DFT results

tetragonal Hf2 K1 O6 Y1 [P4/mmm] by r2SCAN -> formation energy from the elements -3.5 eV/atom
trigonal Cs1 Nb2 O8 V1 [P-3] by PBE+U -> largest local spin magnetic moment μ_spin 0.000 μB
rhombohedral Al1 As5 Ga2 In2 [R3m] by PBEsol -> density 5.132 g/cc, mean nearest-neighbour (NN) spacing 2.488 Å, unit-cell parameter a 4.129 Å, lattice constant c 50.67 Å, mean As-site bond distance (CN = 4) 2.532 Å
HgZnS2 [P3m1] by PBE+D4 -> electron effective mass m* 0.06 mₑ
cubic Cd1 In4 Mg1 O8 [F-43m] by HSE06@PBE -> calculated smallest valence-to-conduction band gap at the same k-point 2.778 eV
LaLuAl2O6 [P-3m1], on the lattice of YLuAl2O6 by PBE -> calculated band gap 3.8 eV
tetragonal copper monochloride [P4/nmm] by PBE+D3(BJ) -> frequency of the lowest Γ-point optical mode (negative values denote imaginary frequencies) 46.57 cm-1
InAlAsSb [R3m] by PET-MAD-S 1.6 (machine-learned potential) -> stiffness matrix element C44 21.17 GPa, Hill-averaged Poisson ratio 0.294, hardness (Vickers, empirical estimate) 3.769 GPa, longitudinal sound speed in the polycrystalline material 4.193 km/s, polycrystalline transverse sound velocity 2.265 km/s, elastic Debye temperature θ_D 245.3 K
trigonal As3 Ga2 In1 [P3m1] by PET-OMAD-S+D3(BJ) (machine-learned potential) -> formation energy from the elements -0.2 eV/atom
monoclinic Ba2 La1 O6 Sb1 [C2/m] by PBE -> bulk modulus B 115 GPa
tetragonal Be1 Ge1 P2 [I-42d] by PBEsol -> unit-cell parameter a 5.174 Å, lattice constant c 10.39 Å, density 3.428 g/cc, mean nearest-neighbour (NN) spacing 2.204 Å, minimum first-shell coordination distance d_min of Ge 2.333 Å, maximum distance from Ge to its first-shell neighbors 2.333 Å
Sn3Si2 [Cm], -2% biaxial strain in the (001) plane by PBEsol -> strain energy 7.948 meV atom⁻¹, mean in-plane stress (negative in compression) -2.252 GPa
rhombohedral Cl1 N1 Zn2 [R3m], +2% biaxial strain parallel to (0001) by PET-OMat-S+D3(BJ) (machine-learned potential) -> strain energy 7.716 meV atom⁻¹, mean in-plane stress (negative in compression) 3.552 GPa
rhombohedral cadmium metastannate [R32] by PBE (remark: without LO-TO splitting) -> maximum zone-center phonon frequency (no LO-TO splitting) 598 cm-1
hexagonal N3 Ta2 W1 [P-6m2], fixed WMo2N3 cell by PBEsol -> density of states within about 0.2 eV of the Fermi energy 0.330 states/eV per atom
α-plumbous oxide, -1% biaxial strain parallel to (001) by HSE06@PBE -> calculated smallest valence-to-conduction band gap at the same k-point 3.244 eV [expt.: unstrained PbO (P4/nmm): smallest direct gap = 2.84 eV (300 K, optical absorption)]
rhombohedral Ge1 O6 Sn1 Zn2 [R3] by PBEsol (remark: doubtful) -> hole effective mass (harmonic mean over directions) 2.459 mₑ
hexagonal B4 N3 P1 [P-6m2] by GFN1-xTB (tight binding) (remark: doubtful: it relaxed to a cell whose proportions differ from the given one's by over 8%) -> bulk modulus B 117 GPa
cubic niobium(III) nitride [Fm-3m] by r2SCAN (remark: doubtful: the cell's symmetry or starting geometry may have kept it from a lower structure) -> bulk modulus B 325 GPa [expt.: bulk modulus = 319 GPa (on a polycrystal)]
trigonal C1 Ge5 Si6 [P3m1], -3% biaxial strain parallel to (0001) by LDA -> calculated band gap 0.0 eV
MnPd6Ni5 [P4/mmm] by PET-OMat-S (machine-learned potential) -> frequency of the lowest Γ-point optical mode (negative values denote imaginary frequencies) 46.39 cm-1
Re1 S4 W1, free-standing 2D crystal, uniaxial ΔL/L_0 = +2% along the in-plane direction orthogonal to a shortest lattice vector by LDA -> calculated band gap 0.0 eV
monoclinic Al4 F3 N3 [C2], -2% biaxial strain parallel to (001) by PBE (remark: doubtful) -> strain energy 10.72 meV atom⁻¹
trigonal As2 Bi1 Hf3 Ru3 [P3], +1.5% biaxial strain parallel to (0001) by MACE-MPA-0 (machine-learned potential) -> mean atomic volume 18 Å³ per atom
monoclinic Se4 Sn1 V1 [P2/m] by HSE06 -> largest local spin magnetic moment μ_spin 1.600 μB
TaCo3 [R-3m], +3% uniaxial strain along [0001] by EAM (force field) -> mean atomic volume 12 Å³ per atom [expt.: unstrained TaCo3 (R-3m): volume = 12.21 Å³/atom (diffraction)]
orthorhombic titanium orthosilicate [Cmmm], fixed SnSiO4 cell by GW (G₀W₀@PBE) -> calculated smallest valence-to-conduction band gap at the same k-point 2.629 eV
orthorhombic Hf1 O4 Zr1 [Cmmm] by PBEsol (remark: doubtful) -> bulk modulus B 220 GPa
Nb2CN [R-3m], +1.2% biaxial strain in the (0001) plane by LDA -> mean atomic volume 11 Å³ per atom
Sr2HfPbO6 [P4/mmm] by PET-OMat-S (machine-learned potential) -> Voigt–Reuss–Hill shear modulus 73.49 GPa, E_Hill 186.2 GPa, stiffness matrix element C11 271.3 GPa, stiffness matrix element C12 62.97 GPa, stiffness matrix element C13 66.66 GPa, stiffness matrix element C33 263.2 GPa
Al2TaNbO8 [C2/m] by PBE -> formation energy from the elements -2.8 eV/atom
cubic CsCdCl3 [Pm-3m] by PBEsol -> elastic Debye temperature θ_D 215.9 K